At the r2SCAN level, YPdP (P6<sub>3</sub>/mmc, no. 194) shows a plasma frequency of 2.86 eV, a rms Fermi velocity of 4.23 ×10⁵ m/s, a resistivity times mean free path of 30.4 ×10⁻¹⁶ Ω m², a lowest plasma frequency of 2.06 eV, a highest plasma frequency of 3.18 eV and a resistivity times mean free path along best axis of 26.5 ×10⁻¹⁶ Ω m².
According to HSE06, MnZrO<sub>4</sub> (P2/c, no. 13) has a sizes of the largest moments within atomic spheres (Mn) of 2.55 μB.
According to r²SCAN shifted to the HSE06 gap, MgIn2HfO6 (R3) has a refractive index at long wavelengths of 1.96, an electronic permittivity of 3.83, a refractive index at 589 nm of 2.00, a birefringence at long wavelengths of 0.051, a birefringence at 589 nm of 0.055 and a Abbe number of 35.
According to r2SCAN, Ni9GaSb2 (P4/mmm) has an interband ε2 (0.5 eV) of 30, an interband ε2 (0.75 eV) of 54, an interband ε2 (1 eV) of 62, an interband ε2 (1.25 eV) of 58, an interband ε2 (1.5 eV) of 46 and an interband ε2 (2 eV) of 21.
According to r2SCAN, Fe3CoPt4 (Pmma) has a sizes of spin moments (with spin-orbit coupling, Fe) of 3.30 μB, a sizes of spin moments (with spin-orbit coupling, Co) of 2.11 μB, a sizes of spin moments (with spin-orbit coupling, Pt) of 0.41 μB and a net spin moment (with spin-orbit coupling) of 13.09 μB per formula unit.
According to r2SCAN, ScTiRh2 (P4/mmm) has an electrons per atom (filled shells, Sc 3d) of 1.8, a band centre from the Fermi level (filled shells, Sc 3d) of -2.71 eV, an electrons per atom (filled shells, Ti 3d) of 2.7, a band centre from the Fermi level (filled shells, Ti 3d) of -2.99 eV, an electrons per atom (filled shells, Rh 4d) of 8.4 and a band centre from the Fermi level (filled shells, Rh 4d) of -3.32 eV.
At the r2SCAN level, Co<sub>2</sub>Sb<sub>3</sub> (R-3c, no. 167) shows a nearest neighbours (Co–Sb) of 2.51 Å.
When AgFeS2 (I-42d) is measured, the band gap is 0.88 eV (nanostructure, optical measurements on nanowire ensembles). According to GW (G0W0@r²SCAN), chalcopyrite-type silver iron disulfide has a calculated band gap of 1.59 eV.
At the r²SCAN+rVV10 level, RbCeMnS<sub>3</sub> (Cmcm, no. 63) shows a largest spin moment within a sphere of 4.01 μB and a best other order less best altermagnet of -18 meV per magnetic atom.
According to r²SCAN+U, LiCuCrF6 (C2/c) has a hole mass (at 9° from the normal to the ab plane) of 5.9 m_e, a hole mass (along b) of 7.6 m_e and a hole mass (at 9° from a) of 15 m_e.
At the r²SCAN+U shifted to the HSE06 gap level, Ca<sub>2</sub>NbVO<sub>6</sub> (P2<sub>1</sub>/c, no. 14) shows a refractive index at 589 nm (at 23° from a) of 2.29, a refractive index at 589 nm (at 25° from b) of 2.36 and a refractive index at 589 nm (at 48° from c) of 2.38.
According to r2SCAN, Pd<sub>2</sub>Zn<sub>6</sub>Al (C2/m, no. 12) has an elastic constant (C11) of 178 GPa, an elastic constant (C12) of 81.4 GPa, an elastic constant (C13) of 86.4 GPa, an elastic constant (C22) of 183 GPa, an elastic constant (C23) of 66.9 GPa and an elastic constant (C33) of 143 GPa.